CdLiNaO2 (P3m1), -3% biaxial strain parallel to (11-20) | LDA (remark: doubtful) | direction-averaged optical dielectric constant 4.559 | mean long-wavelength refractive index 2.135
Au2GeSiS4 (Fmm2), lattice fixed to that of Ag2GeSiS4 | GGA-PBEsol (remark: doubtful) | direction-averaged optical dielectric constant 11.30 | mean long-wavelength refractive index 3.361
ZnLiNaS2 (P3m1) | r²SCAN | direction-averaged optical dielectric constant 4.345 | mean long-wavelength refractive index 2.084
monoclinic gallium(III) sulfide (Cc), +2.4% (001) biaxial strain, out-of-plane dimension fixed | r2SCAN+D4 | direction-averaged optical dielectric constant 5.307 | mean long-wavelength refractive index 2.304 [experimental value: unstrained Ga2S3 (γ, F-43m): electronic permittivity 5.8 (298 K, infrared reflectivity)]
AlIrTaLi (F-43m), +4.5% biaxial strain parallel to (001) | r2SCAN+D3(BJ) (remark: doubtful) | direction-averaged optical dielectric constant 19.59 | mean long-wavelength refractive index 4.426
Ba2SrPbTe3S (Pm) | r²SCAN | direction-averaged optical dielectric constant 6.452 | mean long-wavelength refractive index 2.540
Nb2GaAlO8 (Cm) | EV93 | direction-averaged optical dielectric constant 4.214 | mean long-wavelength refractive index 2.053
CdZnBeS2Se (P2_1) | SG4 | direction-averaged optical dielectric constant 6.365 | mean long-wavelength refractive index 2.523
GaAsS3Se (P1) | GGA-PBEsol | direction-averaged optical dielectric constant 7.240 | mean long-wavelength refractive index 2.691
ordered Cd0.5Hg0.5S (Pmc2_1) | SOGGA11 (remark: doubtful) | direction-averaged optical dielectric constant 6.072 | mean long-wavelength refractive index 2.464
NaLi2WO3F3 (R3) | GGA-PBEsol | direction-averaged optical dielectric constant 2.739 | mean long-wavelength refractive index 1.655 | double refraction (ne − no) -0.116
Ba2CN2BrCl (Cm) | GGA-PBEsol | direction-averaged optical dielectric constant 3.374 | mean long-wavelength refractive index 1.837
BaTiP2S8 (P-3), +3% biaxial strain in the (0001) plane | r²SCAN (remark: doubtful) | direction-averaged optical dielectric constant 8.671 | mean long-wavelength refractive index 2.945
orthorhombic lanthanum gallate (Pnma) | GGA-PBEsol | direction-averaged optical dielectric constant 5.075 | mean long-wavelength refractive index 2.253
Na2SiN2 (C2/m) | GAM (remark: doubtful) | direction-averaged optical dielectric constant 3.912 | mean long-wavelength refractive index 1.978
SnCaS3 (Pnma) | GGA-PBEsol (remark: doubtful) | direction-averaged optical dielectric constant 9.750 | mean long-wavelength refractive index 3.123
magnesium tungstate (I4_1/a) | LDA | direction-averaged optical dielectric constant 4.523 | mean long-wavelength refractive index 2.127 | double refraction (ne − no) 0.035 [experimental value: MgWO4 (P2/c): refractive index 1.988 (at 633 nm, least principal value, prism coupler)]
potassium hexachlorostannate (P-3m1) | GGA-PBEsol | direction-averaged optical dielectric constant 2.879 | mean long-wavelength refractive index 1.697 [experimental value: K2SnCl6 (I1_1 type, Fm-3m): refractive index 1.6574 (at 589 nm)]
BeKP (P-6m2) | GGA-PBEsol (remark: doubtful) | direction-averaged optical dielectric constant 6.457 | κl,avg (300 K) 15.88 W/mK | lattice contribution to the thermal conductivity normal to the c axis at 300 K 20.99 W/mK | κL along the c axis at 300 K 5.679 W/mK | direction-averaged lattice contribution to the thermal conductivity at 300 K with every element isotopically pure 16.16 W/mK | mean long-wavelength refractive index 2.541
SbAlO3 (R3m) | r²SCAN | direction-averaged optical dielectric constant 4.665 | mean long-wavelength refractive index 2.160 | double refraction (ne − no) -0.115
Fr2NaGaF6 (Fm-3m) | r²SCAN | direction-averaged optical dielectric constant 2.369 | mean long-wavelength refractive index 1.539 | double refraction (ne − no) 0.000
MgHF (I212121) | GGA-PBEsol | direction-averaged optical dielectric constant 1.666 | mean long-wavelength refractive index 1.291
CaInAlCl4F2 (C2) | r²SCAN | direction-averaged optical dielectric constant 2.819 | mean long-wavelength refractive index 1.679
Be2CdZnSe4 (P3m1) | GAM (remark: doubtful) | direction-averaged optical dielectric constant 6.487 | mean long-wavelength refractive index 2.547